PET-OMat-S (machine-learned potential) gives NaScZn4P4 (space group P2/m) a ΔEf of -0.5 eV atom⁻¹.
Experimentally, TiS (P63/mmc) has a formation enthalpy of -65 kcal/mol (298 K). DFT (PBE) predicts that NiAs-type TiS (remark: doubtful: it includes the strain energy of another functional's geometry) has a ΔEf of -1.4 eV atom⁻¹.
PET-OMat-S (machine-learned potential) predicts that Lu2RuFeSi2 (space group P-4m2) has a ΔEf of -0.7 eV atom⁻¹.
MACE-MPA-0 (machine-learned potential) predicts that GeBiInTe4 (space group I-4m2) has a ΔEf of -0.1 eV atom⁻¹.
SCAN predicts that Cd3MgS2Se2 (space group P3m1) (remark: doubtful: it includes the strain energy of another functional's geometry) has a ΔEf of -0.9 eV atom⁻¹.
DFT (LDA) gives TaPtTe4 (space group P2/m) (remark: doubtful: it includes the strain energy of another functional's geometry) a ΔEf of -0.1 eV atom⁻¹.
MACE-MPA-0+D3(BJ) (machine-learned potential) predicts that K2NaNb3O9 (space group P3m1) has a ΔEf of -2.6 eV atom⁻¹.
BLYP predicts that IrPdNi2Si4 (space group Pm) has a ΔEf of -0.4 eV atom⁻¹.
DFT (PBEsol) predicts that YSc2Al3N6 (space group P3m1) has a ΔEf of -1.6 eV atom⁻¹.
PET-MAD-S 1.6 (machine-learned potential) predicts that ordered AgBr0.75Cl0.25 (space group Pm-3m) has a ΔEf of -0.6 eV atom⁻¹.
PET-OMAD-S (machine-learned potential) predicts that ordered In0.6Ga0.4N (space group R3m) has a ΔEf of -0.2 eV atom⁻¹.
rev-vdW-DF2 predicts that mitrofanovite Pt3Te4 (space group R-3m) (remark: doubtful) has a ΔEf of -0.4 eV atom⁻¹.
DFT (LDA) gives BiGaO3 (space group P6_3/mmc) a ΔEf of -1.7 eV atom⁻¹.
DFT (PBEsol) predicts that ordered Hf0.5Zr0.5WCr (space group Imm2) has a ΔEf of -0.1 eV atom⁻¹.
Measurements on InSe (R3m) find a formation enthalpy of -118 kJ/mol (powder, 298 K, standard enthalpy from Barin's thermochemical tables). PBE+D3(BJ) predicts that γ-InSe has a ΔEf of -0.5 eV atom⁻¹.
DFT (PBEsol) gives BeReN2 (space group P6_3/mmc) a ΔEf of -0.2 eV atom⁻¹.